When CrMnV2O8 in C2/m (-1% biaxial strain in the (001) plane) is calculated with PBE, the volume per atom is 12 Å3/atom.
We ran PBE on Cd<sub>2</sub>HgZnSe<sub>4</sub> in Cm, monoclinic and found that its minimum distance from Hg to its nearest neighbors is 2.706 Å and its distance from Hg to its farthest first-shell neighbor is 2.720 Å.
When BaPbO<sub>2</sub> in R-3m, rhombohedral is calculated with PBEsol, the E<sub>form</sub> is -1.5 eV per atom.
When a freestanding sheet of zirconium nitride bromide (ZrNBr) (biaxial strain ε<sub>∥</sub> = -1%) is calculated with PBEsol, the VBM depth below vacuum is 6.3 eV.
We ran PBEsol on BaCaHfZrO<sub>6</sub> in Pmmm, orthorhombic (fixed BaSrHfZrO<sub>6</sub> cell) and found that its calculated bandgap is 3.3 eV.
We ran MACE-MPA-0 (machine-learned potential) on CoCuAl<sub>4</sub> in I422, tetragonal and found that its volume per atom is 14 Å3/atom.
We ran PBE+D3(BJ) on ordered LaCl<sub>1.5</sub>I<sub>1.5</sub> in Amm2, orthorhombic (+0.75% strain applied along the [100] axis) and found that its distance from I to its farthest first-shell neighbor is 3.899 Å and its mean transverse strain ε<sub>trans</sub> is -0.169 %.
We ran HSE06@PBE on MoSeTe in P-3m1 (-3.6% biaxial strain in the (0001) plane) and found that its calculated smallest valence-to-conduction band gap at the same k-point is 1.539 eV.
When SnWO5 in Cc is calculated with PBEsol, the volume per atom is 12 Å3/atom.
When MnZnO<sub>2</sub> in P1, triclinic is calculated with PBE, the unit-cell parameter a is 3.253 Å, the unit-cell parameter b is 5.801 Å, the c-axis lattice parameter is 6.223 Å, the calculated density is 4.992 g/cm³ and the average nearest-neighbor distance is 2.004 Å.
We ran PBE on SrPbSn<sub>2</sub>O<sub>6</sub> in Pmm2, orthorhombic and found that its calculated density is 7.375 g/cm³, its average nearest-neighbor distance is 2.175 Å, its unit-cell parameter a is 4.125 Å, its unit-cell parameter b is 8.263 Å, its c-axis lattice parameter is 4.150 Å and its ⟨d⟩ from the Sn site to its 6 NNs is 2.074 Å.
We ran PBE on β-divanadium hydride in C2/m, monoclinic and found that its volume per atom is 10 Å3/atom.
When Pb2CaMoO6 in Fm-3m (on the lattice of Ba2CaMoO6) is calculated with GW (G0W0@PBEsol), the calculated smallest valence-to-conduction band gap at the same k-point is 2.146 eV.
We ran MACE-MPA-0 (machine-learned potential) on CaMnC2O6 in R-3 and found that its volume per atom is 12 Å3/atom.
When Cd3ZnS3Se in P3m1 is calculated with PBE, the directional harmonic mean hole mass ⟨1/m<sub>h</sub>*⟩⁻¹ is 0.332 m_e.
When P-gold(I) bromide (-1.6% biaxial strain parallel to (001)) is calculated with PBE+D3(BJ), the unit-cell parameter a is 4.138 Å, the c-axis lattice parameter is 12.60 Å, the calculated density is 8.527 g/cm³, the average nearest-neighbor distance is 2.494 Å, the minimum distance from Au to its nearest neighbors is 2.494 Å and the distance from Au to its farthest first-shell neighbor is 2.494 Å. Measurements on unstrained AuBr (P42/ncm) find a = 4.296, c = 12.146 Å (diffraction). Measurements on unstrained AuBr (phase not stated) find a density of 7.9 g/cm³.